Calculated properties

At the r²SCAN level, the (110) surface of rock-salt ScS (Fm-3m) (3.6 Å film) shows a work function of 3.00 eV. At the PBEsol level, a (001) film of NiS (about 14 Å thick, with Te for the outermost S) shows a work function of 4.10 eV. Experiment gives C (graphene monolayer, P63/mmc) a work function of 4.4 eV (monolayer, UPS). According to r2SCAN+rVV10, a nanosheet of rhombohedral graphite (carbon) (No. 166) (2 layers) has a work function of 4.33 eV. According to PBE, orthorhombic Ni3Sn(100) (No. 59) (8.5 Å film) has a work function of 4.72 eV. At the r²SCAN level, zinc-blende iron mononitride(110) (No. 216) (9.0 Å film) (remark: doubtful) shows a work function of 5.09 eV. At the PBEsol level, cementite-type PPd3(010) (7.4 Å film) shows a work function of 4.82 eV. According to r²SCAN, C54 titanium digermanide(001) (6.6 Å film) has a work function of 4.17 eV. At the PBEsol level, L11 CuPt(11-20) (No. 166) (5.5 Å film) shows a work function of 5.13 eV. According to r²SCAN, the (101) face of tetragonal titanium diantimonide (TiSb2) (No. 140) (6.5 Å film) has a work function of 4.38 eV. At the PBE level, the (11-20) surface of FeCoNi (P3m1) (6.1 Å film) shows a work function of 4.35 eV. At the r²SCAN level, hexagonal Cu5W(10-10) (No. 182) (11.7 Å film) shows a work function of 4.23 eV. According to r²SCAN, tetragonal AlTh2(101) (No. 140) (11.2 Å film) has a work function of 3.14 eV. At the PBE level, monoclinic LiMg2Sn(010) (No. 8) (6.7 Å film) shows a work function of 3.99 eV. At the optB86b-vdW level, tetragonal GeSiW(100) (No. 107) (9.8 Å film) shows a work function of 4.98 eV. According to PBE+D3(BJ), a nanosheet of monoclinic NbS4W (No. 8) (1 layer) has a work function of 5.84 eV. At the PBE level, the (0001) surface of TaGeSi (P3212) (6.7 Å film) shows a work function of 4.43 eV. At the rev-vdW-DF2 level, the (0001) surface of TaGe2 (P6222) (13.5 Å film) shows a work function of 4.58 eV. According to LDA, the (100) surface of LaNiBN (P4/nmm) (5.6 Å film) has a work function of 3.20 eV. As measured, the (100) surface of Sn (I41/amd) has a work function of 4.4 eV ((100) face). According to PBE, the (100) surface of β-Sn (I41/amd) (8.9 Å film) has a work function of 4.21 eV. At the PBE level, monoclinic ordered TiGe0.5Si1.5(100) (No. 5) (8.5 Å film) shows a work function of 4.21 eV. At the PBE level, a (0001)-oriented slab of metallic silver (Ag) (about 10 Å thick, with Al for the outermost Ag) shows a work function of 3.96 eV. At the PBE level, monoclinic AlSi2SnY2(010) (No. 12) (8.3 Å film) shows a work function of 3.63 eV. At the PBEsol level, the (11-20) surface of TiMoC (P3m1) (7.5 Å film) shows a work function of 3.60 eV. According to PBE, tetragonal CoNiSi4(101) (No. 123) (6.2 Å film) has a work function of 5.02 eV.